Calculated properties

DFT-PBEsol run on tetragonal TaFeBa₂O₆ in P4/mmm finished: density of states within about 0.2 eV of the Fermi level = 0.243 states/eV per atom, spin polarisation near the Fermi level = -50.17 %, largest spin moment on one atom = 3.372 μB
DFT-PBE run on tetragonal NiRuSi₄ in P4/mmm finished: volume = 14.3 Å³/atom
MACE-MPA-0 (machine-learned potential) run on monoclinic PtCo₃GeSi₃ in Pm finished: formation energy = -0.50 eV/atom
MACE-MPA-0 (machine-learned potential) run on tetragonal AlRhTi₂ in P4/mmm (remark: doubtful: it relaxed to a cell whose proportions differ from the given one's by over 8%; without LO-TO splitting) finished: highest zone-center phonon frequency = 342 cm-1
DFT (r2SCAN) run on rhombohedral TiSc₂BaO₆ in R32 finished: volume = 13.2 Å³/atom
DFT-PBE run on Sr2Ti2Sb2OF2 in I4/mmm finished: lattice constant a = 4.111 Å, lattice constant c = 21.29 Å, density = 5.245 g/cm³, mean distance to the nearest neighbour = 2.438 Å, shortest distance from F to its first shell of neighbours = 2.498 Å, longest distance from F to its first shell of neighbours = 2.498 Å; vs experiment: a = 4.109 Å
PET-OMat-S (machine-learned potential) run on Hg3SeTe2 in C222 finished: energy relative to the I-4m2 order = -0.963 meV/atom
revTPSS run on orthorhombic FeNa₂O₃ in Cmc2₁, under biaxial strain of +0.5% in the (001) plane finished: calculated band gap = 0.43 eV
MACE-MPA-0 (machine-learned potential) run on tetragonal FeMn₂CSn in P4/mmm finished: volume = 12.2 Å³/atom
DFT (r2SCAN) run on tetragonal IrZr₂ in I4/mcm finished: density of states within about 0.2 eV of the Fermi level = 0.978 states/eV per atom
revTPSS run on Mg4As2Se in P-6m2 finished: hole mass (harmonic mean over directions) = 0.512 m_e
DFT (r2SCAN) run on orthorhombic GaInNSb in Pmc2₁, +2% strain along the [001] axis, no transverse cell relaxation finished: density of states within about 0.2 eV of the Fermi level = 0.102 states/eV per atom, energy relative to the unstrained cell = 4.200 meV/atom, uniaxial stress, positive in tension = 3.115 GPa
DFT (r2SCAN) run on Sb₂SeTe₂, freestanding sheet, -1.5% in-plane biaxial strain (remark: doubtful) finished: electron affinity = 4.39 eV
PBE+D3(BJ) run on rhombohedral Sb₂Se₂Te in R3m, under biaxial strain of +2% in the (0001) plane finished: lattice constant a = 4.189 Å, lattice constant c = 27.98 Å, density = 6.199 g/cm³, mean distance to the nearest neighbour = 2.927 Å, shortest distance from Te to its first shell of neighbours = 2.982 Å, longest distance from Te to its first shell of neighbours = 2.982 Å; vs experiment: unstrained Sb2Se2Te (R3m): a = 4.112, c = 29.495 Å (diffraction)
DFT-PBEsol run on tetragonal Ga₄PBi₂Sb in I4̄2m, uniaxial strain ε = +1.5% along [001] finished: volume = 27.7 Å³/atom
DFT (r2SCAN) run on monoclinic In₂GeSiO₇ in C2/m, ordered, space group C2/m, 0% unlike pairs finished: density = 5.334 g/cm³, mean distance to the nearest neighbour = 1.763 Å, lattice constant a = 10.48 Å, lattice constant b = 8.740 Å, lattice constant c = 6.689 Å, β of the conventional cell = 116.0 °
MACE-MPA-0 (machine-learned potential) run on cubic AgNa₃O in Pm3̄m (remark: without LO-TO splitting) finished: highest zone-center phonon frequency = 284 cm-1
DFT (r2SCAN) run on layered hexagonal ScN finished: calculated band gap = 0.81 eV; vs experiment: ScN (Fm-3m): band gap = 0.9 eV
PBE+D3 run on tetragonal Ga₂PSb in P4̄m2 finished: volume = 24.8 Å³/atom
AM05 run on tetragonal ZnLiN in P4/nmm (remark: doubtful: it includes the strain energy of another functional's geometry) finished: energy relative to the F-43m order = 81.58 meV/atom
DFT-PBEsol run on rhombohedral Mg₆TeSO₁₂ in R3̄ finished: mean electron effective mass = 0.45 m_e
DFT-PBEsol run on rhombohedral Ga₂InScO₆ in R3 finished: lattice constant a = 5.186 Å, lattice constant c = 14.01 Å, density = 6.036 g/cm³, mean distance to the nearest neighbour = 1.976 Å, shortest distance from Sc to its first shell of neighbours = 2.043 Å, longest distance from Sc to its first shell of neighbours = 2.189 Å
SevenNet-0 (machine-learned potential) run on rhombohedral Al₄AgCoRu₂ in R3̄m finished: elastic constant C44 = 48.91 GPa, Poisson's ratio (Hill average) = 0.366, longitudinal speed of sound in a polycrystal = 5.645 km/s, transverse speed of sound in a polycrystal = 2.598 km/s, elastic Debye temperature = 364.2 K
DFT-PBEsol run on rhombohedral GeSi₂C₂ in R3m, under biaxial strain of +0.8% in the (0001) plane finished: calculated band gap = 0.00 eV
PET-OMat-S (machine-learned potential) run on trigonal Co₈NbTaTi₂ in P3m1 finished: elastic constant C44 = 64.82 GPa
DFT-PBE run on rock-salt BaO in Fm3̄m finished: bulk modulus = 69 GPa; vs experiment: bulk modulus = 68.5 GPa
DFT-PBE run on BaSr2Ti2SnO9 in P3m1, +1% biaxial strain in the (11-20) plane finished: energy relative to the unstrained cell = 1.992 meV/atom, mean in-plane stress, positive in tension = 2.541 GPa
PET-OMat-S (machine-learned potential) run on tetragonal Ni₉PtCo₂ in P4/mmm finished: lowest optical phonon at the zone centre (negative if imaginary) = 93.38 cm⁻¹
DFT-PBEsol run on tetragonal TiZrO₄ in P4̄m2, P = 2 GPa (remark: doubtful) finished: mean electron effective mass = 1.03 m_e
PET-MAD-S 1.6+D3(BJ) (machine-learned potential) run on CdTaVO6 in P-1, P-1 order with 67% unlike pairs finished: volume = 12.4 Å³/atom
DFT-PBEsol run on monoclinic In₈P₃As₅ in P2 finished: formation energy = -0.20 eV/atom
DFT (r2SCAN) run on lithium niobate-type FeTiO₃, P = 5 GPa (remark: doubtful) finished: density of states within about 0.2 eV of the Fermi level = 0.133 states/eV per atom, spin polarisation near the Fermi level = -100 %